First-principles data

CaAu4Bi2 intermetallic in R-3m | PBEsol | density of states N(E) averaged over approximately E_F ± 0.2 eV: 0.367 states/eV per atom
Cd6BeS3Te4 in R3m | PET-MAD-S 1.6 (machine-learned potential) | C44: 14.13 GPa | Voigt-Reuss-Hill Poisson ratio ν_VRH: 0.344 | polycrystalline longitudinal sound velocity: 3.626 km/s | transverse sound velocity v_t of the polycrystalline aggregate: 1.770 km/s | Debye temperature derived from elastic moduli: 192.8 K
ZrTi2SnS8 (zirconium titanium tin sulfide) in C2/m, [010], [001] shear strain component = +3% | r2SCAN | density of states N(E) averaged over approximately E_F ± 0.4 eV: 0.125 states/eV per atom | energy difference ΔE with respect to the unstrained lattice: 1.236 meV atom⁻¹ | shear component of the stress tensor: 0.601 GPa
Cd4Hf3SnO12 (cadmium hafnium tin oxide) in P-1, -3% uniaxial deformation along [001] | PBEsol | median optical transition energy: 7.513 eV | energy difference ΔE with respect to the unstrained lattice: 9.393 meV atom⁻¹ | uniaxial stress (+ tensile, − compressive): -8.065 GPa
Cs3Na3Bi2 in P3m1 | HSE06 | calculated min. direct gap: 0.205 eV
L11 CoPt | BEEF-vdW | magnetization M: 1.07 μB per atom; vs measured: CoPt (P4/mmm): saturation moment per atom = 1.2 μB (magnetization)
BaSrP2F10 in Imm2 | r2SCAN | ρ: 3.565 g cm⁻³ | nearest-neighbor distance averaged over all atoms: 1.923 Å | lattice parameter a: 4.689 Å | b: 12.63 Å | lattice constant c: 7.500 Å | average P-site bond length (4 nearest neighbors): 1.708 Å
tetragonal HfO3Sr, +1.5% [110] uniaxial strain, lateral dimensions fixed | r2SCAN0 | calculated E_g: 6.70 eV; vs measured: unstrained HfO3Sr (cubic perovskite, Pm-3m): band gap = 6.1 eV
TlRbK2Cl4 (thallium rubidium potassium chloride) in P2/m | WC (remark: doubtful) | hole conductivity effective mass (directional harmonic mean): 1.734 m_0
TaMoAuAl5 intermetallic in Pmm2, under biaxial strain of +1% in the (100) plane | HSE06 | calculated E_g: 0.00 eV
Pb2Mg2SSe3 in P4mm, at 3 GPa | HSE06 | dilatation ΔV/V: -5.174 %
Ta5WCo4 in P4/mmm | WC | density of states N(E) averaged over approximately E_F ± 0.2 eV: 1.089 states/eV per atom
NpAs in Fm-3m | SCAN+rVV10 | magnetization M: 1.98 μB per atom
CsNa2P (cesium sodium phosphide) in R-3m, using the CsNa2As cell parameters | HSEsol | calculated E_g: 0.81 eV
GaAl6NAs6 in Cm, on the lattice of GaAl6NP6 | r2SCAN | nearest-neighbor distance averaged over all atoms: 2.233 Å | average As-site bond length (4 nearest neighbors): 2.366 Å
AgAlSe2 in P-4m2 | PBEsol (remark: doubtful: it relaxed to a cell whose proportions differ from the given one's by over 8%) | energy relative to the I-42d ordering: 32.83 meV atom⁻¹
Zr2VFe3 intermetallic in R-3m, parallel spin alignment | BLYP | magnetization M: 0.28 μB per atom
LaInS2 (lanthanum indium sulfide) in R-3m, under biaxial strain of +3% in the (0001) plane | HSE06 | calculated min. direct gap: 2.478 eV | hole conductivity effective mass (directional harmonic mean): 0.346 m_0 | energy difference ΔE with respect to the unstrained lattice: 12.45 meV atom⁻¹ | average in-plane normal stress (+ tensile, − compressive): 2.203 GPa
MoCoFe2 in P4/mmm | PBEsol+SOC | magnetization M: 0.24 μB per atom
Pt3Tl7 intermetallic in Im-3m, using the Pt3In7 cell parameters | PBEsol (remark: doubtful) | density of states N(E) averaged over approximately E_F ± 0.4 eV: 0.286 states/eV per atom
Al4S2Se3Te in Pm | LDA (remark: doubtful: it includes the strain energy of another functional's geometry) | ΔE_f: -0.87 eV/atom
SrNiGa6 intermetallic in P4/mmm | PBEsol | bulk modulus B_0: 75 GPa
InTe2 (indium telluride) in Cmcm | r2SCAN+D3(BJ) (remark: doubtful: it relaxed to a cell whose proportions differ from the given one's by over 8%) | V/N: 30.7 Å^3/atom
CaPdGe (calcium palladium germanide) in P21/c, using the CaPdSi cell parameters | MACE-MPA-0 (machine-learned potential) | bulk modulus B_0: 77 GPa
C5H4Br2OS2 in C2/c | r2SCAN+D3(BJ) | calculated E_g: 2.73 eV
FeCo2Pt5 intermetallic in Cmmm | r2SCAN | magnetization M: 1.17 μB per atom
SrSe4 in C2/c | r2SCAN (remark: doubtful: it includes the strain energy of another functional's geometry) | ΔE_f: -0.78 eV/atom
GeMg2O6Zr in R3 | HSE06 | calculated E_g: 6.00 eV
Na3PuO4 (sodium plutonium oxide) in Fmmm | HSE06 | magnetization M: 0.38 μB per atom
HfNb5CrN7 in I4mm | r2SCAN | ΔE_f: -1.25 eV/atom
VCoFe6Pt2Ni6 in Cm | PBEsol (remark: doubtful) | magnetization M: 1.15 μB per atom
Lu2Nb2O7 (lutetium niobium oxide) in Fd-3m | r2SCAN | density of states N(E) averaged over approximately E_F ± 0.4 eV: 0.348 states/eV per atom